When a freestanding sheet of ordered GaSe0.5S0.5 (P6_3mc, hexagonal) (thickness of 3 layers) is calculated with HSE06@PBE (remark: doubtful), the ionization energy is 5.58 eV.
When Ge1 Mg1 O3 (C2/m, monoclinic) is calculated with rigid-ion Morse (force field), the bulk modulus K is 124 GPa. As measured, Ge1 Mg1 O3 (ilmenite, R-3) has a bulk modulus of 187 GPa (powder, isothermal, K' assumed 4, cubic anvil press XRD).
When C2 Si1 W1 (R3m, rhombohedral) is calculated with PBE, the near-Fermi-level density of states (DOS, window half-width ≈ 0.4 eV) is 0.405 states/eV per atom.
We ran PBE on the (11-20) surface of GeSiC (P3m1) (10.0 Å film) and found that its E_surf is 0.59 J m⁻².
We ran MACE-MPA-0 (machine-learned potential) on MgZn4S5 (Imm2) and found that its E_f is -0.93 eV/atom.
When a freestanding sheet of Sb2 Se2 Te1 (R3m, rhombohedral) (thickness of 2 layers) is calculated with rev-vdW-DF2 (remark: doubtful), the ionization energy is 5.68 eV.
When TiAg (C2/m) is calculated with PET-MAD-S 1.6 (machine-learned potential), the cell volume per atom is 17.0 A^3/atom. Experiment gives TiAg (P4/mmm) a volume of 17.17 Å³/atom (diffraction).
When a (1 0 0) slab of Mn2 Sb1 (P4/nmm, tetragonal) (3.9-Å-thick slab) is calculated with r²SCAN (remark: not the ground state), the calculated Eg is 0.00 eV.
We ran r²SCAN on rock-salt SrO and found that its conduction-band effective mass is 0.52 m0. Experimentally, it has an electron mass of 0.77 m_e (polaron, Hall mobility).
When the (10-10) surface of wurtzite GaAs (P63mc) (13.7 Å film) is calculated with HSE06@PBE, the calculated direct gap Eg,dir is 1.498 eV. Measurements on bulk GaAs (sphalerite, F-43m) find a band gap of 1.42 eV (298 K).
When lead on the indium site in Ga2 In1 O6 Sc1 (R3, rhombohedral) (sublattice concentration 1/4) is calculated with SevenNet-0 (machine-learned potential), the ΔE_sub is 2.06 eV.
When a freestanding sheet of α-SnSe (thickness of 3 layers) is calculated with HSE06@PBE, the calculated Eg is 1.17 eV. Experiment gives SnSe (alpha phase monolayer, staggered black-phosphorus type, Pnma) a band gap of 2.12 eV (monolayer, film, 4.2 K, scanning tunneling spectroscopy).
We ran PBE+D3(BJ) on a freestanding sheet of S4 Sn1 Zr1 (P2/m, monoclinic) (thickness of 3 layers) and found that its electron affinity χ is 6.37 eV.
When a freestanding sheet of S2 W1 (P6_3/mmc, hexagonal) (thickness of 2 layers) is calculated with LDA, the cleaving energy is 0.20 J m⁻².
When a (0 1 0) slab of Ni1 Pt1 Si2 (Pmn2_1, orthorhombic) (10.8-Å-thick slab) is calculated with LDA, the WF is 4.98 eV.
We ran revPBE+D3(BJ) on a (0 0 1) slab of rock-salt LiBr (Fm-3m, cubic) (16.2-Å-thick slab) and found that its E_surf is 0.43 J m⁻².
When Pt2Ni3 (C2/m) is calculated with vdW-DF-cx, the near-Fermi-level density of states (DOS, window half-width ≈ 0.2 eV) is 1.533 states/eV per atom, the spin polarisation near the Fermi level is -65.03 % and the maximum site-projected spin moment is 0.713 μ_B.
We ran MACE-MPA-0 (machine-learned potential) on MoP2 (Cmc21) and found that its cell volume per atom is 14.3 A^3/atom.
When Al1 As2 In5 N4 (Cm, monoclinic) is calculated with PBE, the mean separation ⟨d⟩ between arsenic and its 4 closest neighbors is 2.579 Å.
When ScInN2 (P4/mmm) is calculated with PBE, the unit-cell edge length a is 3.252 Å, the lattice parameter c is 4.655 Å, the ρ is 6.334 g/cm3, the ⟨dNN⟩ is 2.299 Å and the mean separation ⟨d⟩ between indium and its 6 closest neighbors is 2.309 Å.
We ran PET-OMAD-S (machine-learned potential) on Bi1 Pb1 (P2_1/m, monoclinic) (remark: doubtful) and found that its cell volume per atom is 31.1 A^3/atom.
When a neutral Ga-on-As antisite (next to 3 Al and 1 Ga) in Ga2AlPAs2 (P3m1) (24-atom cell, from the pure elements) is calculated with PET-MAD-S 1.6+D3(BJ) (machine-learned potential), the formation energy E_f is 3.01 eV.
We ran PET-OMat-S (machine-learned potential) on a neutral titanium-site vacancy in half-Heusler TiCoSb (24-atom supercell, elemental reference states) and found that its formation energy E_f is 3.53 eV.
When a (1 1 0) slab of Ag3 K1 Se2 (C2/m, monoclinic) (12.7-Å-thick slab) is calculated with PBE, the ionization energy is 4.78 eV.
We ran RPBE on a (1 0 0) slab of ordered W0.5Mo0.5Si2 (C2/m, monoclinic) (15.6-Å-thick slab) (remark: doubtful: it includes the strain energy of another functional's geometry) and found that its E_surf is 2.28 J m⁻².
We ran RPBE on Heusler CuAuZn2 and found that its E_f is -0.15 eV/atom.
When indium on the germanium site in a sheet of Ge1 Sc2 Te4 (sublattice concentration 1/4) is calculated with LDA, the WF is 5.57 eV.
When a neutral Sn vacancy (next to 4 Sn) in GeSn7 (P-43m) (32-atom cell, Sn-rich) is calculated with PBE (remark: doubtful), the formation energy E_f is 1.71 eV.
When a freestanding sheet of S6 Ta2 W1 (Cm, monoclinic) (thickness of 2 layers) is calculated with PBE+D3(BJ), the near-Fermi-level density of states (DOS, window half-width ≈ 0.2 eV) is 0.536 states/eV per atom.
We ran vdW-DF-C09 on a (11-20) slab of Cd1 Mg1 O3 Zn1 (P3m1, trigonal) (6.7-Å-thick slab) and found that its electron affinity χ is 4.13 eV.
We ran PBE+D3(BJ) on Sb substituting for Te (site 2 of 2) in Mo2SSe2Te (P3m1) (1 in 6) (remark: doubtful) and found that its total spin moment per cell is 0.369 μ_B and its maximum site-projected spin moment is 0.052 μ_B.
When ordered Ga0.8Al0.2P (I-4m2, tetragonal) is calculated with PBE, the directional harmonic mean hole mass ⟨1/mh*⟩⁻¹ is 0.230 m0.